r2SCAN gives a (22-1)-oriented surface of magnesium beryllium sulfide (MgBe2S3) (space group Cc, no. 9) a surface energy of 0.81 J/m2. PBEsol gives TiNi5Pt5ZnAl8 (space group I-4m2, no. 119) a theoretical band gap of 0.00 eV. r2SCAN gives hafnium titanium oxide (Hf2TiO6) (space group P21/c, no. 14) an energy of formation of -3.62 eV/atom. r2SCAN gives MgSiAs2 (space group Pmc21, no. 26) a theoretical band gap of 0.61 eV. In experiments on MgSiAs2 (I-42d), the band gap is 1.83 eV. HSEsol predicts that chalcopyrite MgGeSb2 has a volume of 30.6 Å³/atom. HSE06 predicts that AsSe2 (space group P21/c, no. 14) has a theoretical least direct gap of 1.85 eV. HSE06 gives cesium tin chloride (CsSnCl3) (space group Pnma, no. 62) an energy of formation of -1.51 eV/atom. r2SCAN+rVV10 predicts that titanium tin oxide (Ti3SnO8) (space group P2, no. 3) has an energy of formation of -3.01 eV/atom. r2SCAN gives Al4Ge3O12 (space group I222) a density of 4.65 g/cm³, an energy above competing phases of 48 meV/atom and a cohesive energy of 5.73 eV/atom. PET-MAD corrected by r2SCAN+U, by classical dynamics predicts that bismuth magnesium oxide (Bi2Mg8O11) (space group P-1, no. 2) (element: O, temperature: 1200, vacancies: 2) has a log10 of O's tracer diffusion coefficient (or its upper limit) at 1200 K with 2% of its sites empty, in dynamics under a potential corrected by DFT of -5.79 cm²/s and a log ionic conductivity of O (or its upper limit) at 1200 K with 2% of its sites empty of -0.39 log₁₀ of S/cm. r2SCAN+rVV10 predicts that RuTeS (space group Pbca, no. 61) has a shear modulus of 95 GPa and a Young's modulus of 233 GPa. r2SCAN gives a (010)-oriented surface of cobalt scandium selenide (CoSc5Se5) (space group C2/m, no. 12) (remark: on (010), next to Co and Sc) an energy of NH3's fragments side by side in r2SCAN of -2.54 eV.